First-principles data

Within DFT-r2SCAN, a PbS$_{3}$Sn$_{4}$Te$_{2}$(11-20) slab [No. 160] (film thickness 8.6 Å) is found to have a calculated direct band gap of 1.181 eV. ordered In$_{0.5}$Ga$_{0.5}$N [No. 8] was studied in DFT-r2SCAN, where its calculated direct band gap equals 0.676 eV. Experiment gives In0.5Ga0.5N (alloy, wurtzite, P63mc) a band gap of 1.75 eV (film, 295 K, optical absorption). Within DFT (LDA), a two-dimensional crystal of ordered Hf$_{0.8}$Zr$_{0.2}$Se$_{2}$ [No. 12] (1L) is found to have a calculated direct band gap of 1.151 eV. Within HSE06@PBE, a two-dimensional crystal of O$_{2}$W [No. 160] (1L) is found to have a calculated direct band gap of 2.651 eV. Within DFT-r2SCAN, an ordered Ge$_{0.25}$Si$_{0.75}$(010) slab [No. 26] (6.7 Å film with H-terminated surfaces) is found to have a calculated direct band gap of 1.289 eV. a Cl$_{2}$CsI(11-20) slab [No. 166] (film thickness 9.0 Å) was studied in DFT (LDA), where its calculated direct band gap equals 2.168 eV. an ordered Sr$_{0.5}$Ca$_{0.5}$Te(110) slab [No. 123] (film thickness 19.4 Å) was studied in PBEsol+D3(BJ), where its calculated direct band gap equals 1.733 eV. wurtzite AsIn was studied in HSE06+D3(BJ), where its calculated direct band gap equals 0.447 eV. Experiment gives AsIn (wurtzite, P63mc) a band gap of 0.48 eV (nanostructure, 10 K, polarized photocurrent spectroscopy). Within DFT-PBEsol, a C$_{2}$Ca-I(110) slab (film thickness 13.5 Å) is found to have a calculated direct band gap of 1.401 eV. an O$_{3}$SSc$_{4}$Se$_{2}$(100) slab [No. 5] (film thickness 8.8 Å) was studied in DFT (LDA) (remark: doubtful: the cells may differ in a second way, such as a distortion that only some of them made, so their differences needn't come from the stated change), where its calculated direct band gap equals 1.362 eV. Within r²SCAN+rVV10, a sheet of SnPtSe4 [P2/m] (2 layers) is found to have a calculated direct band gap of 1.328 eV. Within DFT-PBEsol, IMgPZn [No. 156] is found to have a calculated direct band gap of 0.768 eV. The (001) surface of alpha-ZnP2 [P43212] (9.2 Å film) was studied in DFT-PBE, where its calculated direct band gap equals 1.710 eV. In experiments on bulk ZnP2 (P43212), the smallest direct gap is 2.46 eV (at an unstated temperature). Within HSE06@PBE, the (10-10) surface of HgTe [P3221] (9.6 Å film) is found to have a calculated direct band gap of 1.246 eV. In experiments on bulk HgTe (zincblende, F-43m), the band gap is 0.0 eV (298 K, zero-gap, direct). Within r²SCAN+rVV10, an ordered PbS$_{0.8}$Te$_{0.2}$(110) slab [No. 12] (film thickness 8.2 Å) is found to have a calculated direct band gap of 1.387 eV. Within PBE+D3, a sheet of In2TeSe [R3m] (1 layer) is found to have a calculated direct band gap of 1.153 eV. Within HSE06@PBE, the (10-10) surface of w-BN [P63mc] (11.0 Å film) is found to have a calculated direct band gap of 6.223 eV. In experiments on BN (hexagonal (layered), P63/mmc), the smallest direct gap is 6.42 eV (film, 300 K, photocurrent excitation spectroscopy). Within HSE06@PBE, SnSi3 [R3m] is found to have a calculated direct band gap of 0.817 eV. chalcopyrite AgInSe$_{2}$ [No. 122] was studied in HSEsol, where its calculated direct band gap equals 0.815 eV. Experimentally, it has a band gap of 1.23 eV (approximate). A two-dimensional crystal of Bi$_{4}$GeSnTe$_{8}$ [No. 8] (1L) was studied in HSE06@PBE, where its calculated direct band gap equals 0.785 eV. Within r²SCAN+rVV10, a two-dimensional crystal of ordered AlTe$_{0.5}$Se$_{0.5}$ [No. 160] (3 ML) is found to have a calculated direct band gap of 2.188 eV. Within HSE06@PBE, a sheet of rhombohedral Bi2Se3 [R-3m] (2 layers) is found to have a calculated direct band gap of 0.867 eV. When Bi2Se3 (tetradymite-type, 2 quintuple layers, R-3m) is measured, the optical gap is 0.8 eV (few layers, film, 2 layers, optical absorption). InAlS3 [Cm] was studied in PBE+D3, where its calculated direct band gap equals 1.939 eV. Within PBE0@PBE, a Mg$_{3}$SSe$_{2}$(11-20) slab [No. 156] (film thickness 8.3 Å) is found to have a calculated direct band gap of 4.591 eV. A two-dimensional crystal of FeOCl-type ClHfN (1L) was studied in PBE+D3(BJ), where its calculated direct band gap equals 2.166 eV. Experiment gives bulk ClHfN (R-3m) a smallest direct gap of 4.0 eV (powder, optical spectroscopy). scheelite-type YVO4 [I41/a] was studied in DFT-r2SCAN, where its calculated direct band gap equals 3.121 eV. In the lab, YVO4 (I41/amd) shows an optical gap of 4.0 eV (approximate absorption edge). Within DFT-PBE, an AsBi(11-20) slab [No. 160] (film thickness 8.4 Å) (remark: doubtful: the gap is so narrow that the bands may be crossed or inverted) is found to have a calculated direct band gap of 0.432 eV. Within LDA (VWN), a two-dimensional crystal of PtS$_{4}$Sn [No. 12] (2 ML) is found to have a calculated direct band gap of 1.260 eV. A (110)-oriented surface of argutite (GeO$_{2}$) (film thickness 6.3 Å) was studied in DFT-PBE, where its calculated direct band gap equals 2.054 eV. In experiments on bulk GeO2 (rutile, P42/mnm), the band gap is 4.68 eV (10 K, optical absorption). NNbO [No. 109] was studied in HSE06@PBE, where its calculated direct band gap equals 2.839 eV. In experiments on NNbO (P21/c), the band gap is 2.1 eV (film). Within DFT-HSE06, ZrSnS4 [P2/m] is found to have a calculated direct band gap of 1.285 eV. A sheet of SnPt2S6 [P-31m] (2 layers) was studied in HSE06@PBE, where its calculated direct band gap equals 2.435 eV.